First-principles data

With HSE06+D3, we obtain for C16H10HgN4S4 (C2) (-1.6% equibiaxial strain in (001)) a volume per atom of 12.6 Å³ per atom. Experiment gives unstrained C16H10HgN4S4 (C2) a volume of 12.51 Å³/atom (105 K, diffraction). Calculations on the calcium nickel sulfide Ca4NiS6 (R-3c) with PET-OMAD-S (machine-learned potential) yield a volume per atom of 20.1 Å³ per atom. With MACE-MPA-0 (machine-learned potential), we obtain for Sn4N5 (C2/m) a volume per atom of 13.9 Å³ per atom. With MEAM (force field), we obtain for intermetallic CoCu (P3m1) (at a pressure of 2 GPa) a volume per atom of 11.4 Å³ per atom. With GGA-PBEsol, we obtain for intermetallic BaSrHgSn (F-43m) a volume per atom of 33.6 Å³ per atom. With PBEsol+D3(BJ), we obtain for Al4CN2O (I-42m) a volume per atom of 10.6 Å³ per atom. With PET-OMAD-S (machine-learned potential), we obtain for the bismuth telluride BiTe (P6_3/mmc) a volume per atom of 31.4 Å³ per atom. As measured, BiTe (P-3m1) has a volume of 33.94 Å³/atom (diffraction). Calculations on Zn3Hg3S4Te2 (P3m1) with SOGGA yield a volume per atom of 24.6 Å³ per atom. With HSE, we obtain for Na2HI (P4/mmm) a volume per atom of 27.7 Å³ per atom. Calculations on the barium calcium tin oxide Ba3CaSn2O9 (P-3m1) (-2% equibiaxial strain in (10-10)) with GGA-PBEsol yield a volume per atom of 14.8 Å³ per atom. With GGA-PBEsol, we obtain for intermetallic Rh3PtCu (R3m) (at a pressure of 2.5 GPa) a volume per atom of 13.4 Å³ per atom. Calculations on PdFe5B2 (Immm) (no spin) with GGA-PBEsol yield a volume per atom of 9.7 Å³ per atom. With BEEF-vdW, we obtain for the scandium silver selenide Sc5AgSe8 (I-4) a volume per atom of 24.3 Å³ per atom. Calculations on the scandium zinc aluminum oxide ScZn3AlO6 (R3m) (-2.25% equibiaxial strain in (11-20)) with HSE yield a volume per atom of 11.0 Å³ per atom. Calculations on CaPt2Al (P4/mmm) with r²SCAN yield a volume per atom of 17.0 Å³ per atom. Calculations on the strontium cobalt vanadium oxide Sr4CoVO8 (Pmmn) with PBE+U yield a volume per atom of 13.6 Å³ per atom. Calculations on the scandium indium sulfide Sc2InS (R3m) with r²SCAN yield a volume per atom of 21.1 Å³ per atom. With HSE06+D3(BJ), we obtain for Na2PdBr6 (R-3) a volume per atom of 26.1 Å³ per atom. Calculations on RbAgSiCl6 (P312) with r²SCAN yield a volume per atom of 29.4 Å³ per atom. With r²SCAN, we obtain for intermetallic Cd5Cu (Pmmm) a volume per atom of 19.8 Å³ per atom. Calculations on Cd3BeSeTe3 (P3m1) with GGA-PBEsol yield a volume per atom of 29.6 Å³ per atom. Calculations on intermetallic VWCr4 (Pmma) with PET-OMat-S (machine-learned potential) yield a volume per atom of 12.8 Å³ per atom. With r²SCAN+rVV10, we obtain for Hf3Mo2Se9Te (P3m1) a volume per atom of 23.7 Å³ per atom. With r²SCAN, we obtain for H-type La2Si2O7 (P-1) (+0.8% uniaxial deformation along [010]) a volume per atom of 13.3 Å³ per atom. Experiment gives unstrained La2Si2O7 (P-1) a volume of 13.17 Å³/atom (diffraction). Calculations on intermetallic CdPt5Pd2 (I4/mmm) with GGA-PBEsol yield a volume per atom of 15.2 Å³ per atom. Calculations on the barium calcium titanium oxide BaCaTi2O6 (Pmm2) with HSE yield a volume per atom of 12.2 Å³ per atom. With r²SCAN, we obtain for Ba2CuFeO3S (P4/nmm) (-2.4% biaxial strain in the (100) plane) a volume per atom of 16.2 Å³ per atom. Calculations on HfOS (P213) (-1.5% uniaxial strain along [001]) with GGA-PBEsol yield a volume per atom of 14.9 Å³ per atom. With r²SCAN, we obtain for Zn8Se5STe2 (F222) a volume per atom of 20.1 Å³ per atom. With HSE06+D3, we obtain for C8H16N2O8S2 (P-1) a volume per atom of 9.1 Å³ per atom. As measured, it has a volume of 9.32 Å³/atom (295 K, diffraction). With PET-MAD-S 1.6 (machine-learned potential), we obtain for Al4GeSb2Se (I-42m) a volume per atom of 26.5 Å³ per atom. Calculations on GdIG (Gd3Fe5O12) with r²SCAN yield a volume per atom of 12.2 Å³ per atom. As measured, Gd3Fe5O12 (Ia-3d) has a volume of 12.12 Å³/atom (diffraction).